Computed values

According to DFT-HSE06, Ba2LuSbO6 (space group Fm-3m) has a theoretical minimum direct band gap of 5.35 eV.
According to DFT-HSE06, NaCaYMoO6 (space group P21) has a theoretical minimum direct band gap of 4.16 eV.
According to DFT-HSE06, orthorhombic BiScS₃ (space group Pnma) has a theoretical minimum direct band gap of 2.24 eV.
According to DFT-HSE06, monoclinic Cd₃(PO₄)₂ (cadmium phosphate) (space group P2₁/c) has a theoretical minimum direct band gap of 4.31 eV.
According to r2SCANh, orthorhombic LiHgPO₄ (space group Pnma) has a theoretical minimum direct band gap of 3.06 eV, a mass density of 6.01 g/cm3 and a signed distance to the hull of all other phases (positive above) of 36 meV atom⁻¹.
At the r2SCANh level, α-RbN3 (space group I4/mcm) shows a theoretical minimum direct band gap of 5.47 eV, a theoretical band gap with SOC of 5.47 eV, a mass density of 2.85 g/cm3 and a signed distance to the hull of all other phases (positive above) of -60 meV atom⁻¹. In the lab, it shows a density of 2.79 g/cm³ (tetragonal, 298 K).
At the DFT-HSE06 level, Sn4GeTe4Se (space group R3m) shows a theoretical minimum direct band gap of 0.45 eV and a theoretical band gap with SOC of 0.17 eV.
At the DFT-HSE06 level, chalcopyrite LiInTe2 (space group I-42d) shows a theoretical minimum direct band gap of 2.29 eV, a theoretical band gap with SOC of 2.00 eV, a mass density of 4.72 g/cm3 and a signed distance to the hull of all other phases (positive above) of -44 meV atom⁻¹. As measured, LiInTe2 (I-42d) has a band gap of 1.5 eV (tetragonal, direct), a band gap of 1.46 eV (chalcopyrite) and a density of 4.87 g/cm³ (tetragonal).
At the DFT-HSE06 level, Ba2MnS3 (space group Pnma) shows a theoretical minimum direct band gap of 2.78 eV and a theoretical band gap with SOC of 2.78 eV.
At the DFT-HSE06 level, Sr3InSbO7 (space group I4mm) shows a theoretical minimum direct band gap of 3.46 eV, a mass density of 5.81 g/cm3 and a signed distance to the hull of all other phases (positive above) of 85 meV atom⁻¹.
According to DFT-HSE06, rhombohedral SeF₆ (selenium hexafluoride) (space group R3̄) has a theoretical minimum direct band gap of 7.19 eV.
According to DFT-HSE06, HgZn2S3 (space group Cc) has a theoretical minimum direct band gap of 2.16 eV and a theoretical band gap with SOC of 2.14 eV.
According to DFT-HSE06, B1 lithium chloride has a theoretical minimum direct band gap of 7.78 eV. As measured, it has a band gap of 9.4 eV.
At the DFT-HSE06 level, rhombohedral ordered Ba₀.₅Sr₀.₅O (space group R3̄m) shows a theoretical minimum direct band gap of 4.00 eV.
At the DFT-r2SCAN level, tetragonal BeCdSn₂P₄ (space group I4̄) shows a theoretical minimum direct band gap of 1.18 eV.
According to DFT-HSE06, tetragonal BeCdSi₂As₄ (space group I4̄) has a theoretical minimum direct band gap of 1.84 eV and a theoretical band gap with SOC of 1.69 eV.
According to DFT-HSE06, tetragonal ErPO₄ (erbium phosphate) (space group I4₁/amd) (remark: 4f levels left out) has a theoretical minimum direct band gap of 8.09 eV.
At the DFT-HSE06 level, tetragonal Sr₄BiNTe (space group I4mm) shows a theoretical minimum direct band gap of 1.60 eV.
At the DFT-HSE06 level, orthorhombic CrSeCl (space group Pmmn) shows a theoretical minimum direct band gap of 1.27 eV.
According to DFT-HSE06, gamma-Sr₂GeSe₄ has a theoretical minimum direct band gap of 2.70 eV and a theoretical band gap with SOC of 2.58 eV. In experiments on it, the band gap is 2.0 eV (optical).
According to DFT-HSE06, tavorite vanadium fluorophosphate has a theoretical minimum direct band gap of 2.88 eV.
At the DFT-HSE06 level, CuZn2AlTe4 (space group I-42m) shows a theoretical minimum direct band gap of 2.26 eV.
At the DFT-HSE06 level, Sc3Al5O12 (space group R-3) shows a theoretical minimum direct band gap of 6.37 eV.
According to DFT-HSE06, hexagonal FeBrCl (space group P6₃mc) has a theoretical minimum direct band gap of 3.66 eV and a theoretical band gap with SOC of 3.66 eV.